First-principles data

Calculations on AlB5As6 (space group Amm2) (0.5 GPa) with PBE+D3(BJ) yield a longest As–X distance (X = first-shell neighbor) of 2.035 Å and a relative volume change of -1.775 %.

Calculations on ScTi3C4 (space group Cmmm) (-1.5% biaxial strain parallel to (010)) with PET-MAD-S 1.6 (machine-learned potential) yield a V/N of 10.5 Å^3/atom.

With PBEsol, we obtain for zinc-blende CdTe (space group F-43m) (-1% biaxial strain in the (110) plane) a V/N of 33.9 Å^3/atom. Experiment gives unstrained CdTe (F-43m) a volume of 34.01 Å³/atom (diffraction).

With PBEsol, we obtain for Pb2Hg3S5 (space group I-4m2) (-3% biaxial strain in the (001) plane, other dimensions held) a strain energy of 17.02 meV atom⁻¹ and a mean in-plane stress σ_∥ (positive = tensile) of -3.341 GPa.

Calculations on a two-dimensional (2D) nanosheet of NbSe2 with PET-MAD-S 1.6 (machine-learned potential) yield a lowest optical phonon frequency at Γ (imaginary shown as negative) of 109.2 1/cm.

Calculations on CsCu4Se3 (space group P4/mmm) (lattice fixed to that of CsAu4Se3) with LDA yield a DOS at E_F of 0.463 states/eV per atom.

Calculations on In4AsPSb2 (space group Pm) with PBE yield a V/N of 32.0 Å^3/atom.

Calculations on ordered Sn0.125Ge0.875 (space group Pmm2) with PBE yield an E_f of 0.02 eV atom⁻¹.

Calculations on Bi2O2Se (space group I4/mmm) with RPBE yield a calculated bandgap energy of 0.57 eV.

With HSE06@PBE, we obtain for MgZn3Se4 (space group Cm) a calculated bandgap energy of 2.34 eV.

With PET-OMAD-S (machine-learned potential), we obtain for Ge3C (space group Cm) a lowest optical phonon frequency at Γ (imaginary shown as negative) of 59.22 1/cm.

Calculations on MgYAuIn (space group F-43m) with LAK yield a N(E) within ~0.2 eV of E_F of 0.305 states/eV per atom and a Fermi velocity averaged over the Fermi surface of 8.987 10⁵ m/s.

Calculations on Mg5ZnSe6 (space group Cmmm) with r2SCANh yield a calculated bandgap energy of 1.72 eV.

Calculations on a two-dimensional (2D) nanosheet of Bi2Te2Se (strained -2% along both in-plane axes) with HSE06@PBE yield an electron affinity (EA) of 3.94 eV.

With r²SCAN, we obtain for SiO2 (space group Ima2) (+1% biaxial strain parallel to (001)) a calculated bandgap energy of 6.33 eV. Experiment gives unstrained SiO2 (phase not stated) a band gap of 9.0 eV (indirect).

With revPBE, we obtain for AuCu2 (space group P-3m1) (-3% uniaxial strain along [0001]) a V/N of 14.6 Å^3/atom.

With r²SCAN, we obtain for ordered Ga0.5Al0.5P (space group P3m1) a V/N of 20.4 Å^3/atom.

Calculations on Ba2ZrHfO6 (space group Fm-3m) with SevenNet-l3i5 (machine-learned potential) (remark: without LO-TO splitting) yield a highest Γ-point phonon frequency of 787 1/cm.

With r²SCAN, we obtain for ordered Hf0.5Ti0.5O2 (space group Pmc2_1) (under biaxial strain of +1.5% in the (100) plane, other dimensions fixed) a static dielectric constant ε_0 of 21.6. In the lab, unstrained Hf0.5Ti0.5O2 (alloy, Pbcn) shows a static permittivity of 33 (293 K, dielectric measurement at 1 kHz).

Calculations on GaAl2N3 (space group P3m1) with PBE yield a V/N of 11.0 Å^3/atom.

Calculations on Ga2CS (space group P3m1) with PBEsol yield a bulk modulus K of 96 GPa.

Calculations on Cd2AsBr (space group P3m1) with PET-OMat-S (machine-learned potential) yield an E_f of -0.39 eV atom⁻¹.

With r²SCAN, we obtain for Sc2Se3 (space group Pnma) (under biaxial strain of +2% in the (100) plane, other dimensions fixed) an average distance from each atom to its closest neighbor of 2.781 Å, a shortest Sc nearest-neighbour distance of 2.767 Å and a longest Sc–X distance (X = first-shell neighbor) of 2.888 Å.

With PBEsol+U, we obtain for alpha-PbO2-type SnO2 (space group Pbcn) a calculated smallest valence-to-conduction band gap at the same k-point of 0.793 eV. In the lab, SnO2 (Pbcn) shows a band gap of 3.74 eV (film, optical transmission).